DFT results

Sc4BiS3 (I4/mmm) by r2SCAN meta-GGA => average DOS within approximately ±0.2 eV of the Fermi level 0.472 states/eV per atom
cinnabar-type mercury selenide, under 0.5 GPa by PET-MAD-S 1.6+D3(BJ) (machine-learned potential) (remark: without LO-TO splitting) => highest phonon wavenumber at q = 0 (without LO–TO splitting) 226 cm⁻¹ [measured: HgSe (F-43m) at ambient pressure: highest zone-centre phonon = 133 cm⁻¹ (90 K, Raman scattering)]
BaZrPbO5 (C2/c), -1% (100) biaxial strain by r2SCAN meta-GGA => me* 0.40 m₀
LaCoGe (P4/nmm), using the LaCoSi cell parameters by PBEsol+SOC => magnetic moment per atom 0.07 μ_B/atom
Ti3NbCN3 (Amm2) by PET-OMat-S (machine-learned potential) => E_form -1.39 eV atom⁻¹
SiMnSe4 (C2/m), -1% biaxial strain in the (100) plane by optB86b-vdW => magnetic moment per atom 0.47 μ_B/atom
Pt4Ni5 (I4/mmm) by DFT (PBEsol) => a-axis length 7.805 Å, c lattice constant 3.716 Å, density ρ 15.75 g/cm3, average nearest-neighbour interatomic distance 2.515 Å
ZnMnO3 (Cmcm) by r2SCAN meta-GGA => calculated energy band gap 0.60 eV
BaPdAgGa (R3m) by DFT (PBEsol) => C13 31.19 GPa, C33 71.28 GPa, C44 13.12 GPa, Poisson's ratio (Voigt–Reuss–Hill average) 0.336, polycrystalline longitudinal sound velocity 3.337 km s⁻¹, speed of sound (shear waves, polycrystal) 1.658 km s⁻¹
Ta2VCo3 (P63/mmc) by DFT (PBEsol) => E_form -0.32 eV atom⁻¹
MgHg3S4 (R3m), ε = +2% along [1-100], all other strain components zero by r2SCAN meta-GGA => E(ε) − E(0) 2.590 meV atom⁻¹, uniaxial stress (tension positive) 1.682 GPa
CuGaO2 (Pm) by DFT (PBEsol) => atomic volume 11.5 Å3/atom [measured: CuGaO2 (R-3m): volume = 11.32 Å³/atom (diffraction)]
Nb5Ni (Cmmm), +2% uniaxial strain along [001], other dimensions held by SOGGA => average DOS within approximately ±0.2 eV of the Fermi level 1.051 states/eV per atom
NaLa2TlSe3S (C2/m), C2/m order with 42% unlike pairs by vdW-DF2 (remark: doubtful: it includes the strain energy of another functional's geometry) => E − E(Pm ordering) 7.212 meV atom⁻¹
CoCuAl5 (R3m) by PBEsol+DMFT => maximum PM-phase persistent d-shell moment 0.331 Bohr magnetons, max. d-shell μ_inst 1.387 Bohr magnetons, ratio of the quasiparticle effective mass to the band mass 1.425
C4H4O2 (P21) by GW (G0W0@PBEsol) => calculated minimum direct band gap 6.852 eV